Calculations on the (001) surface of Cu4TiS4 in I-42m (15.7 Å film) with PBEsol yield an E$_{vac}$ − E$_{VBM}$ of 5.6 eV.
With LDA, we obtain for ordered InSe$_{0.5}$S$_{0.5}$ (100) in Pmn2$_1$ (4.1 Å thick) an E$_{vac}$ − E$_{VBM}$ of 5.7 eV.
Calculations on a (100) film of HfO2 (about 7 Å thick) with PBE yield an E$_{vac}$ − E$_{VBM}$ of 5.7 eV.
With PBEsol, we obtain for AuAlO$_2$ (11-20) in R-3m (7.2 Å thick) an E$_{vac}$ − E$_{VBM}$ of 4.6 eV.
Calculations on the (110) surface of SnGeO4 in I41md (4.7 Å film) with HSE06@PBE yield an E$_{vac}$ − E$_{VBM}$ of 9.5 eV.
With PBEsol0, we obtain for Pb$_4$SnSe$_5$ (11-20) in R-3m (8.6 Å thick) an E$_{vac}$ − E$_{VBM}$ of 5.1 eV.
In experiments on GeS0.5Se0.5 (alloy, Pnma), the ionisation energy is 5.6 eV (XPS). Calculations on a 2D slab of ordered GeS$_{0.5}$Se$_{0.5}$ in P2$_1$/m (1L) with LDA yield an E$_{vac}$ − E$_{VBM}$ of 4.5 eV.
Calculations on a 2D slab of MoSSe in P-3m1 (4 monolayers) with HSE06@PBE yield an E$_{vac}$ − E$_{VBM}$ of 5.5 eV.
With PBEsol, we obtain for a 2D slab of HfS$_2$ in P6$_3$/mmc (1L) an E$_{vac}$ − E$_{VBM}$ of 7.0 eV.
In the lab, In2O3 (Ia-3) shows an ionisation energy of 8.15 eV. Calculations on the (0001) surface of corundum-type In2O3 in R-3c (4.8 Å film) with PBE+D3 yield an E$_{vac}$ − E$_{VBM}$ of 5.7 eV.
In the lab, ZnO (P63mc) shows an ionisation energy of 7.92 eV. Calculations on body-centered tetragonal ZnO (100) (5.5 Å thick) with HSE06@PBE yield an E$_{vac}$ − E$_{VBM}$ of 7.0 eV.
Calculations on GeO$_2$ (110) in C222$_1$ (13.2 Å thick) with PBEsol yield an E$_{vac}$ − E$_{VBM}$ of 7.0 eV.